Compound & Space group & Case & Theory & Remark & Result & measured \\
\hline
rhombohedral zirconium disulfide & R-3m & - & r2SCAN+D3(BJ) & without LO-TO splitting & highest optical phonon frequency at Γ 326 1/cm & ZrS2 (P-3m1): highest zone-centre phonon = 335 cm⁻¹ (Raman at room temperature) \\
tetragonal MgIn$_{2}$ZrN$_{4}$ & I-42m & - & mBEEF & - & mean atomic volume 14.9 Å³/atom & - \\
YGe3 & Cmcm & +2.4% biaxial strain in the (010) plane & MACE-MPA-0 (machine-learned potential) & - & minimum optical phonon frequency ω$_{min}$ at the Γ point (imaginary modes negative) -57.94 1/cm & - \\
Cu3Au-type VPt$_{3}$ & - & -1.5% uniaxial strain along [001] & MEAM (force field) & without LO-TO splitting & highest optical phonon frequency at Γ 297 1/cm & - \\